HfSiO4 (Cmmm) by PBEsol (remark: without LO-TO splitting) => highest-frequency Γ mode without LO–TO splitting 853 cm^-1; vs experiment: HfSiO4 (I41/amd): highest zone-centre phonon 1022 cm⁻¹ (powder, Raman spectroscopy)
ordered W₀.₅Mo₀.₅O₃ (#65) by r²SCAN (remark: doubtful) => mh* (harmonic average over directions) 1.870 m_0
GaAlBAs2P (P1), P1 order with 56% unlike pairs by HSE06 => average volume per atom 18.7 Å³ per atom
SrCa3Cu4 (P3m1), +2% uniaxial strain along [1-100] by BEEF-vdW => N(E) within ~0.2 eV of EF 0.556 states/eV per atom